DFT results

As measured, GeO2 (P3121) has a volume of 13.53 Å³/atom (diffraction). Within PBE+D3(BJ), hexagonal germanium(IV) oxide is found to have a V/N of 13.5 A^3/atom.
the zirconium titanium platinum silicide Zr₃TiPt₄Si₄ in Pm (+1% biaxial strain in the (001) plane) was studied in DFT-r2SCAN, where its unit-cell parameter a equals 6.634 Å, its b equals 3.921 Å, its unit-cell edge length c equals 7.463 Å, its crystallographic density Dx equals 10.39 g/cm³, its average nearest-neighbour interatomic distance equals 2.550 Å and its smallest first-neighbour distance of platinum equals 2.422 Å.
LiH in Fm-3m (-2% biaxial strain in the (111) plane) was studied in DFT (LDA), where its calculated direct gap Eg,dir equals 2.548 eV.
Ge₇Sn in Pmn2₁ was studied in PET-OMAD-S (machine-learned potential), where its Debye temperature from elastic wave velocities equals 286.4 K.
Al3As2Sb in Imm2 (+0.8% uniaxial strain along [100]) was studied in DFT-PBEsol, where its E_strain equals 0.445 meV per atom and its σ_uniaxial (tensile > 0) equals 0.738 GPa.
Within SevenNet-l3i5 (machine-learned potential), chalcopyrite silver indium disulfide (-3% biaxial strain in the (110) plane) (remark: without LO-TO splitting) is found to have a highest-frequency Γ mode without LO–TO splitting of 307 cm-1.
Within DFT-PBE, CuFeOSe in P3m1 (remark: not the ground state) is found to have a net magnetic moment μ of 1.08 μ_B/atom.
An ultrathin sheet of niobium(IV) selenide (+3% uniaxial strain along a shortest lattice vector) was studied in DFT-r2SCAN, where its electronic density of states near the Fermi level (within about 0.2 eV) equals 0.674 states/eV per atom, its E_strain equals 6.746 meV per atom and its uniaxial stress as force per unit width (positive for tension) equals 2.185 N/m.
A sheet of ZnSnBr6 (+2% biaxial strain in its plane) was studied in PET-OMAD-S (machine-learned potential), where its E_strain equals 3.348 meV per atom and its mean in-plane 2D stress (positive = tensile) equals 0.550 N/m.
ZrNF in F-43m was studied in DFT-r2SCAN, where its V/N equals 11.6 A^3/atom.
Within LAK, the lithium lead silicide Li₂PbSi in P6₃/mmc is found to have a V/N of 23.7 A^3/atom.
Within DFT-PBEsol, AuAg3In in R3m (+3% biaxial strain in the (0001) plane, other dimensions held) (remark: doubtful) is found to have an E_strain of 20.81 meV per atom.
As measured, HAlO2 (Pnma) has a volume of 7.37 Å³/atom (diffraction). pyrite-type HAlO₂ (started as Pa-3) was studied in DFT-PBEsol, where its V/N equals 6.8 A^3/atom.
Within GFN1-xTB (tight binding), CSi3 in P-4m2 is found to have a V/N of 16.0 A^3/atom.
the barium tin zirconium oxide BaSnZr₂O₆ in Pmm2 was studied in SevenNet-l3i5 (machine-learned potential), where its bulk modulus B equals 112 GPa.
Ag2PdSn in Pm (-1% biaxial strain in the (001) plane) was studied in SevenNet-l3i5 (machine-learned potential), where its V/N equals 18.2 A^3/atom.